Computed values

W2Au10Zn3Pd (No. 38), (001) biaxial strain, ε = -1.5% / DFT (r2SCAN) / volume: 16.4 Å³/atom
BeHg4Te5 (I-4) / optPBE-vdW / volume: 33.9 Å³/atom
UCo2Ge2 (No. 123) / DFT (PBEsol) / volume: 15.1 Å³/atom; vs experimental value: UCo2Ge2 (I4/mmm): volume = 15.81 Å³/atom (diffraction)
LaYTa2O8 (C2), +1% biaxial strain in the (001) plane / DFT (PBEsol) / volume: 13.0 Å³/atom
Si7GeSn6 (No. 44), at a pressure of 4 GPa / MACE-MPA-0 (machine-learned potential) / volume: 25.1 Å³/atom
Mg2GeTe4 (I-42m) / DFT (PBEsol) / electron effective mass: 0.56 m0
TlLiIrCl6 (P312) / DFT-LDA (remark: doubtful: it includes the strain energy of another functional's geometry) / E_form: -1.14 eV per atom
MoMnIr2 (No. 123) / PBEsol+SOC / density of states within about 0.2 eV of the Fermi energy: 0.589 states/eV per atom / largest local magnetic moment (spin contribution): 1.755 μ_B / maximum absolute local orbital moment: 0.035 μ_B